VNbB$_4$ (P6/mmm) by r2SCAN -> average volume per atom 8.5 Å^3/atom
Ga$_2$InPd$_7$ (I4/mmm) by r2SCAN -> average volume per atom 16.2 Å^3/atom
NpTl$_2$Li$_2$Se$_4$ (C2/m) by r2SCAN+rVV10 -> average volume per atom 25.5 Å^3/atom
YbNiB4 (Pbam) by r2SCAN -> average volume per atom 9.3 Å^3/atom [experiment: volume = 9.40 Å³/atom (295 K, diffraction)]
Bi$_2$ZnZr$_3$Hf$_3$ (P$\bar{6}$2m) by r2SCAN -> average volume per atom 22.3 Å^3/atom
SnPd$_2$BaAs (I4/mmm) by r2SCAN -> average volume per atom 22.6 Å^3/atom
C$_{13}$H$_{20}$Cl$_2$N$_2$Ru (Cc) by r2SCAN+rVV10 -> average volume per atom 9.4 Å^3/atom
Hf3MnCo2 (P4/mmm) by r2SCAN -> average volume per atom 15.7 Å^3/atom
CuMn$_2$Zr$_3$ (P4/mmm) by r2SCAN -> average volume per atom 18.5 Å^3/atom
AlPdAu$_2$ (Cmcm) by r2SCAN -> average volume per atom 16.2 Å^3/atom
Ba3Ca7Ga4 (C2/m) by r2SCAN -> average volume per atom 35.6 Å^3/atom
BiIrY (P$\bar{6}$2m) by r2SCAN -> average volume per atom 22.4 Å^3/atom
Tl$_4$SClF (P2$_1$/m) by r2SCAN+rVV10 -> average volume per atom 27.8 Å^3/atom
CoCm$_2$(SO$_4$)$_2$(TeO$_3$)$_2$ (P$\bar{1}$) by r2SCAN+U -> average volume per atom 14.3 Å^3/atom
ZrCu$_2$Te$_2$S (C2/m) by r2SCAN -> average volume per atom 24.1 Å^3/atom
FrSmZnSe3 (Cmcm) by r2SCAN+rVV10 -> average volume per atom 31.2 Å^3/atom
PdHf$_6$Se$_2$ (P$\bar{6}$2m) by r2SCAN -> average volume per atom 19.4 Å^3/atom
SnCoSe$_3$ (P2$_1$/m) by r2SCAN+rVV10 -> average volume per atom 21.5 Å^3/atom
Sn$_2$MnCl$_6$ (P4$_2$/mnm) by r2SCAN+U+rVV10 -> average volume per atom 28.1 Å^3/atom
NbNa$_5$S$_4$Cl$_2$ (Amm2) by r2SCAN+rVV10 -> average volume per atom 24.9 Å^3/atom
LaAuGa3 (Cmcm) by r2SCAN -> average volume per atom 20.5 Å^3/atom
LaY3Mg6 (P21/m) by r2SCAN -> average volume per atom 27.4 Å^3/atom
CrAuGeSe$_3$ (Cmcm) by r2SCAN -> average volume per atom 21.6 Å^3/atom
V$_2$CoRb$_2$O$_7$ (P$\bar{4}$2$_1$m) by r2SCAN+U -> average volume per atom 17.8 Å^3/atom
LaScNi2Al4 (Amm2) by r2SCAN -> average volume per atom 17.8 Å^3/atom
NbO$_5$As (Pna2$_1$) by r2SCAN -> average volume per atom 15.3 Å^3/atom
Fe2IrPt (Cmmm) by r2SCAN -> average volume per atom 13.6 Å^3/atom
NbCrCa$_2$O$_6$ (Fm$\bar{3}$m) by r2SCAN+U -> average volume per atom 11.8 Å^3/atom
GaV$_2$Ti (P4$_2$/mmc) by r2SCAN -> average volume per atom 14.8 Å^3/atom
Mn2TaTe6 (C2/m) by r2SCAN+rVV10 -> average volume per atom 27.2 Å^3/atom
InNiLa$_2$O$_6$ (P2$_1$/c) by r2SCAN+U -> average volume per atom 12.8 Å^3/atom
β-copper(II) diphosphate (C2/m) by r2SCAN -> average volume per atom 11.0 Å^3/atom [experiment: volume = 10.91 Å³/atom (diffraction)]